First-principles data

We ran PBEsol on Cu3Ni3P4Cl4 (Imm2) (remark: doubtful: it includes the strain energy of another functional's geometry) and found that its heat of formation is -0.17 eV/atom.
When TlGaSeTe (P-3m1) is calculated with LDA, the heat of formation is -0.21 eV/atom.
In the lab, Ti2N (P42/mnm) shows a formation enthalpy of -397.4 kJ/mol (handbook value quoted as experimental). We ran revPBE on epsilon-Ti2N (P42/mnm) and found that its heat of formation is -1.36 eV/atom.
When SnSi2Ge3 (Cm) (Cm order) is calculated with PBEsol, the heat of formation is 0.06 eV/atom.
We ran PBE+D3(BJ) on In2PAs (R3m) (remark: doubtful: it includes the strain energy of another functional's geometry) and found that its heat of formation is -0.17 eV/atom.
When HfTa (C2/m) is calculated with MACE-MPA-0 (machine-learned potential), the heat of formation is 0.11 eV/atom.
We ran SevenNet-0 (machine-learned potential) on TiPbCSn (P3m1) and found that its heat of formation is 0.69 eV/atom.
When BiNbO4 (Pnna) is calculated with SCAN (remark: doubtful: it includes the strain energy of another functional's geometry), the heat of formation is -2.30 eV/atom.